Calculated properties

Within vdW-DF-cx, strontium plumbate (I4/mcm, No. 140) (remark: doubtful: it includes the strain energy of another functional's geometry) is found to have a formation enthalpy of -1.86 eV per atom. Measurements on SrPbO3 (Pnma) find a formation enthalpy of -949.4 kJ/mol (powder, 298.15 K, isoperibol solution calorimetry in 6M HCl).
lithium bismuthate (R-3, No. 148) was studied in SevenNet-0 (machine-learned potential), where its formation enthalpy equals -1.24 eV per atom.
Within DFT-PBE, Mg4 S1 Se1 Te2 (Pm, No. 6) is found to have a formation enthalpy of -1.06 eV per atom.
Al9 Cr1 Mn1 Zn1 (P-6m2, No. 187) was studied in SevenNet-0 (machine-learned potential), where its formation enthalpy equals -0.10 eV per atom.
Within revPBE, delta-molybdenum mononitride (P63mc, No. 186) (remark: doubtful: it includes the strain energy of another functional's geometry) is found to have a formation enthalpy of -0.27 eV per atom. In experiments on MoN (phase not stated), the formation enthalpy is -70 kJ/mol, or -0.363 eV/atom.
Within DFT-PBEsol, Hf1 N2 Nb1 (P-6m2, No. 187) is found to have a formation enthalpy of -1.57 eV per atom.
Within PBE+D3(BJ), Ga5Al3Se8 (P3m1) is found to have a formation enthalpy of -0.60 eV per atom.
Within DFT (LDA), Pt1 Ta1 Te4 (P2/m, No. 10) (remark: doubtful: it includes the strain energy of another functional's geometry) is found to have a formation enthalpy of -0.15 eV per atom.
Within PET-MAD-S 1.6 (machine-learned potential), Ir1 Pt1 Si4 Ti2 (Pm, No. 6) is found to have a formation enthalpy of -0.52 eV per atom.
Cd2 Hg1 S2 Se1 (P3m1, No. 156) was studied in DFT (LDA), where its formation enthalpy equals -0.49 eV per atom.
C1 In2 N1 Sc6 (Fm-3m, No. 225) was studied in DFT (r2SCAN), where its formation enthalpy equals -1.08 eV per atom.
Eu2 Pt2 Sn1 (P4/mbm, No. 127) was studied in PBE+U, where its formation enthalpy equals -0.78 eV per atom.
Within DFT-PBE, willemite-II silicon nitride (I-43d, No. 220) is found to have a formation enthalpy of -1.00 eV per atom. Experimentally, Si3N4 (β, P63) has a formation enthalpy of -852 kJ/mol.
Ga1 In1 Se3 (P63/mmc, No. 194) was studied in DFT-PBEsol, where its formation enthalpy equals -0.37 eV per atom.
Within PET-OMat-S (machine-learned potential), Pd2 S1 Se1 Te2 (P3m1, No. 156) (P3m1 ordering, 12% unlike pairs) (remark: doubtful: it includes the strain energy of another functional's geometry) is found to have a formation enthalpy of -0.25 eV per atom.
Within DFT-PBE, Au3Cu3Sb2 (Pmm2) (remark: doubtful: it includes the strain energy of another functional's geometry) is found to have a formation enthalpy of 0.12 eV per atom.